Calculated properties

scheelite-type CaSeO4(001) surface, 5.8 Å film by DFT (PBEsol) → ionization potential 7.6 eV
RbTl5Cl5Br (Pmmm), neutral Br on the Cl site (site 1 of 3), 24-atom cell, from the pure elements by DFT-LDA → formation energy 0.1 eV
ordered Sn0.125Si0.375Ge0.5 (I-42m), neutral Ge self-interstitial, 32-atom cell, from the pure elements by DFT (PBEsol) → formation energy 3.1 eV
rock-salt SnSe(001) surface (Fm-3m), 17.8 Å film by DFT (PBE) → theoretical smallest direct gap 0.367 eV [experimental value: bulk SnSe (orthorhombic, Pnma): smallest direct gap 1.2 eV (300 K)]
alpha-GeSe (Pnma), sheet, 4 layers by HSE06@PBE → ionization potential 4.8 eV [experimental value: GeSe (orthorhombic (GeS-type, Pnma)): ionisation energy 5.47 eV (photoemission)]
SnGe2O6 (C2/c) by PBE+D3(BJ) → theoretical widest gap near the Fermi level 2.424 eV, theoretical gap between filled and empty levels 2.424 eV
ZnNi3O4 (Pm-3m) by DFT (PBE) (remark: not the ground state) → net magnetic moment 0.6 μB per atom
LiPt2Sn (P63/mmc), (10-10) surface, 11.7 Å film by r2SCAN+SOC (remark: doubtful) → density of states within about 0.2 eV of the Fermi level 0.473 states/eV per atom
GaAl4YN6 (C2) by MACE-MPA-0 (machine-learned potential) → volume 10 Å³ per atom
ordered In0.2Al0.8Sb (Cm), Ti incorporated on the Al sublattice (site 3 of 4), 1 in 12 by DFT (PBEsol) → net spin moment of the cell 0.995 μB, largest spin moment on one atom 0.794 μB
NbZrBa2O6 (P4/mmm), neutral Ba-site vacancy, 30-atom cell by DFT (PBEsol) → mean outward shift of the defect site's first shell of neighbours 0.083 Å, largest shift of a host atom 0.162 Å
ordered W0.5Mo0.5O3 (P4mm), Ta incorporated on the W sublattice, 1 in 4 by DFT (PBE) → lattice constant a 5.358 Å, lattice constant c 4.059 Å, mean distance from the doped site to its 5 nearest neighbours 1.948 Å, change in volume per atom 0.838 %
ordered Sn0.5Ge0.5O (P4/nmm), neutral Ge-site vacancy, 32-atom cell by rVV10 → mean outward shift of the defect site's first shell of neighbours 0.239 Å, largest shift of a host atom 0.245 Å
AlH3(010) surface (Pnnm), 7.4 Å film by HSE06@PBE → electron affinity 3.6 eV
ScSbSe2Te (R3m) by PBE+D3(BJ) (remark: doubtful: the gap is so narrow that the bands may be inverted) → mean electron effective mass 0.78 electron masses
ordered MoSe0.5Te1.5 (P3m1), neutral Se on the Mo site (next to 3 Se and 3 Te), 24-atom cell, from the pure elements by MACE-MPA-0 (machine-learned potential) (remark: doubtful: it includes the strain energy of another functional's geometry) → formation energy 3.9 eV
ordered MnSi0.75Ge0.25 (R3) by SevenNet-0 (machine-learned potential) → bulk modulus 150 GPa
Ag2AlGaTe4 (I-4) by DFT (PBE) → density 5.416 g/cm³, mean distance to the nearest neighbour 2.700 Å, lattice constant a 6.409 Å, lattice constant c 12.29 Å, mean distance from Al to its 4 nearest neighbours 2.660 Å, mean distance from Ga to its 4 nearest neighbours 2.680 Å
In3Ni2 (P-3m1), neutral B interstitial defect, 30-atom cell, In-rich by PET-OMAD-S (machine-learned potential) → formation energy 2.8 eV
Pb3SnTe4 (Pm-3m) by DFT (PBE) → density 7.454 g/cm³, mean distance to the nearest neighbour 3.266 Å, lattice constant a 6.531 Å, mean distance from Sn to its 6 nearest neighbours 3.266 Å, mean distance from Pb to its 6 nearest neighbours 3.266 Å
ordered Sb2S1.5Se1.5 (Pm), neutral S self-interstitial, 40-atom cell by HSE06@PBE → theoretical widest gap near the Fermi level 1.506 eV, theoretical gap between filled and empty levels 1.506 eV [experimental value: Sb2S1.5Se1.5 (alloy, Pnma): band gap 1.33 eV (nanostructure, optical absorption)]
AgLi2Sb(100) surface (Cmcm), 4.0 Å film by HSE06@PBE (remark: doubtful: the step to a band edge, which was taken from another method's bands, may not hold here) → theoretical smallest direct gap 0.670 eV
wurtz-stannite SnCdLi2S4, As incorporated on the S sublattice (site 2 of 3), 1 in 16 by HSE06@PBE → theoretical widest gap near the Fermi level 1.596 eV, theoretical gap between filled and empty levels 1.596 eV, net spin moment of the cell 1 μB, largest spin moment on one atom 0.290 μB [experimental value: undoped SnCdLi2S4 (Pmn21): optical gap 3.26 eV (diffuse-reflectance spectroscopy)]
γ-CuBr (F-43m) by r2SCAN meta-GGA → bulk modulus 50 GPa [experimental value: bulk modulus 39 GPa (zincblende)]
InGaAl2O6 (Cm) by DFT (PBEsol) → mean electron effective mass 0.30 electron masses
matlockite-type BaFBr, Te incorporated on the Br sublattice, 12.5% Te by DFT (PBEsol) → lattice constant a 4.465 Å, lattice constant c 7.502 Å, mean distance from the doped site to its 9 nearest neighbours 3.548 Å, change in volume per atom 2.092 %
BiSbSe3(100) surface (Pnma), 5.8 Å film by HSE06 hybrid DFT → ionization potential 5.8 eV
ScTaC2 (R-3m), N substituting for C, 1 in 14 by MACE-MPA-0 (machine-learned potential) → substitution energy -1.9 eV
RuCo(11-20) surface (R-3m), 7.7 Å film by SevenNet-l3i5 (machine-learned potential) → surface energy 2.6 J/m²
AlGa2InO6 (Cm), neutral Al on the Ga site (4-fold site), 30-atom cell, from the pure elements by DFT (PBE) → formation energy -2.6 eV
TlGaSeTe (R3m), sheet, 2 layers by DFT-LDA → work function 4.9 eV
ordered InP0.5Sb0.5 (P-4m2), neutral Sb self-interstitial, 32-atom cell by DFT (PBEsol) → largest shift of a host atom 1.502 Å